Calculated properties

Crystal; Space group; System; Functional; Remark; Result; measured
ordered SrMg₀.₅Hg₁.₅; Cm; -; DFT (LDA); -; density of states within about 0.2 eV of the Fermi level 0.656 states/eV per atom; -
LiCrTe₂; R3̄m; -; DFT (PBEsol); -; calculated band gap 0.00 eV; -
Cu₃AsS₃Se; Cm; -2.25% biaxial strain in the (010) plane; MS-PBEl; -; density of states within about 0.2 eV of the Fermi level 0.100 states/eV per atom; -
RuSi; P6₃/mmc; -; TM; -; "density of states within about 0.2 eV of the Fermi level 0.542 states/eV per atom; energy relative to the P4/nmm structure 152.0 meV/atom"; -
SrOsF₆; R3̄; -; hybrid DFT (HSE06); -; formation energy -2.66 eV per atom; -
C₈H₂₁NO₄Te; P1̄; -; HSE06+D3(BJ); -; calculated smallest direct gap 4.806 eV; -
Co₇Ag; Fm3̄m; -; BEEF-vdW; -; magnetic moment 1.50 μB per atom; -
URh2Ge2; I4/mmm; -; HSE12s; -; magnetic moment 0.00 μB per atom; -
InGa₂Al₄P₇; Imm2; -; PET-OMAD-S (machine-learned potential); -; formation energy -0.46 eV per atom; -
AlInS₃; R3m; on the lattice of AlInSe3; HSE06+D3; -; calculated smallest direct gap 2.473 eV; -
Mg2GeO4; I-42d; -1.5% biaxial strain in the (001) plane; DFT (PBEsol); -; volume 11.9 Å³ per atom; unstrained Mg2GeO4 (Fd-3m): volume 10.01 Å³/atom (diffraction)
Cu3ZnAl2; Imma; -1.2% biaxial strain in the (001) plane; DFT (r2SCAN); -; volume 12.5 Å³ per atom; -
Mg₂CdSnSe₄; Pmmm; -; DFT (r2SCAN); -; "density of states within about 0.4 eV of the Fermi level 0.056 states/eV per atom; energy relative to the Pmm2 order 11.22 meV/atom"; -
Mo2SnB; R3m; on the lattice of Mo2SnC; DFT (PBEsol); -; "density of states within about 0.2 eV of the Fermi level 0.646 states/eV per atom; mean Fermi velocity 3.905 10⁵ m/s"; -
Ge5S6; R-3m; -; rev-vdW-DF2; -; "density 4.239 g/cm³; mean distance to the nearest neighbour 2.529 Å; lattice constant a 3.689 Å; lattice constant c 55.39 Å; mean distance from the S site to its first shell of neighbours 2.656 Å"; -
ReMo₂PtTe₈; P2/m; -; mTASK; -; density of states within about 0.4 eV of the Fermi level 0.695 states/eV per atom; -
CaCu₄SbAs; Cmmm; at 6 GPa; WC; -; calculated band gap 0.00 eV; -
Tl₂MnFCl₃; Immm; -; GW (G0W0@r2SCAN); not the ground state; calculated band gap 3.13 eV; -
Co₃Ag₂Cu₂; I4mm; -; SevenNet-l3i5 (machine-learned potential); -; bulk modulus 146 GPa; -
RuCo₂NiAl₂; P3m1; at 5 GPa; DFT (PBEsol); -; volume 11.4 Å³ per atom; -
CaZnAsI; R3̄m; -; DFT (LDA); -; hole mass (harmonic mean over directions) 0.282 m_e; -
YCu2BiO2Se2; Cmm2; -; DFT (r2SCAN); -; "lattice constant a 5.515 Å; lattice constant b 16.50 Å; lattice constant c 8.871 Å; density 7.588 g/cm³; mean distance to the nearest neighbour 2.385 Å; shortest distance from Y to its first shell of neighbours 2.261 Å"; -
YGeTaO₆; P4₂nm; -; OFR2; -; formation energy -2.70 eV per atom; -
Heusler VCo₂Ga; -; -; DFT (r2SCAN); -; bulk modulus 211 GPa; -
BaLuTe₂F; P4/mmm; -; hybrid DFT (HSE06); -; bulk modulus 49 GPa; -
Y3Cu4Ge4; Immm; -; DFT (r2SCAN); -; formation energy -0.70 eV per atom; -
CdMg5Te6; P3m1; -; DFT (LDA); -; volume 32.3 Å³ per atom; -
ordered Hf₀.₁₂₅Zr₀.₈₇₅; Immm; +1.2% biaxial strain in the (100) plane; SCAN+rVV10; -; density of states within about 0.2 eV of the Fermi level 1.023 states/eV per atom; -
R-phase BiFeO₃; -; +2% biaxial strain in the (11-20) plane, other dimensions held; PBEsol+DMFT; -; calculated band gap 3.10 eV; -
LaBiS; P4/nmm; -; LAK; doubtful: the k-mesh, or the interpolation on it, may be too coarse; density of states within about 0.2 eV of the Fermi level 0.065 states/eV per atom; -
LaZrCo2Ge2; P-3m1; -; DFT (r2SCAN); -; "density 7.430 g/cm³; mean distance to the nearest neighbour 2.592 Å; lattice constant a 4.213 Å; lattice constant c 7.173 Å; mean distance from the Co site to its 7 nearest neighbours 2.546 Å"; -
Gd₄PtHg₂Ga; Pmmm; -0.75% uniaxial strain along [010]; DFT (r2SCAN); -; volume 24.2 Å³ per atom; -